compound	space group	system	method	remark	result	experiment
NiO	Fm-3m	-2.4% biaxial strain in the (001) plane	rigid-ion Morse (force field)	-	volume per atom 8.9 Å³/atom	unstrained NiO (Fm-3m): volume = 9.12 Å³/atom (diffraction)
β-Si3N4	P63/m	+2% uniaxial strain along [11-20]	PBE	-	strain energy per atom 4.122 meV per atom; uniaxial stress σ (positive in tension) 6.323 GPa	-
Hf₅NbC₃N₃	No. 156	on the lattice of Ti5NbC3N3	PBE	-	theoretical band gap 0.00 eV	-
CoFe	P-6m2	+1% uniaxial strain along [0001]	PET-OMAD-S (machine-learned potential)	-	strain energy per atom 1.492 meV per atom; uniaxial stress σ (positive in tension) 4.868 GPa	-
ordered PdGe₀.₅Si₀.₅	No. 11	-1.2% biaxial strain in the (001) plane	optB88-vdW	-	theoretical band gap 0.00 eV	-
Ti₄CN₃	No. 65	-0.8% biaxial strain in the (010) plane	PBEsol	-	volume per atom 9.3 Å³/atom	-
CoZnO₂	No. 8	-	MACE-MPA-0 (machine-learned potential)	-	θD from elastic constants 384.1 K	-
AlB2-type YB₂	No. 191	-2% uniaxial strain along [11-20]	PET-MAD-S 1.6 (machine-learned potential)	-	frequency of the lowest Γ-point optical mode (negative values denote imaginary frequencies) 321.7 1/cm	-
HfTaReZn	No. 216	-	MACE-MPA-0 (machine-learned potential)	-	frequency of the lowest Γ-point optical mode (negative values denote imaginary frequencies) 116.5 1/cm	-
NaNbS₂	No. 194	-	HSE06@PBE	-	theoretical band gap 0.99 eV	-
PbSrTi₂O₆	No. 123	-	revPBE	doubtful	electron effective mass m* 0.64 m₀	-
RuWO5	Amm2	-	CHGNet 0.3.0 (machine-learned potential)	-	volume per atom 13.5 Å³/atom	-
Ba₂LaAg₃O₇	No. 47	-	PBE	-	DOS within ~0.4 eV of EF 0.225 states/eV per atom	-
GaSe	-	atomically thin sheet, +1% uniaxial strain along a shortest lattice vector	PBE	-	strain energy per atom 0.523 meV per atom; σ2D (uniaxial, tensile positive) 0.639 N/m	-
HfZr₂V₂N₅	No. 166	+4.5% biaxial strain in the (11-20) plane	PBE	-	DOS within ~0.2 eV of EF 0.551 states/eV per atom	-
ordered Hg₀.₂₅Cd₀.₇₅S₀.₅Se₀.₅	No. 156	+2% biaxial strain in the (0001) plane, other dimensions held	r2SCAN	-	strain energy per atom 7.433 meV per atom; average in-plane stress (σxx + σyy)/2 (tensile > 0) 2.304 GPa	-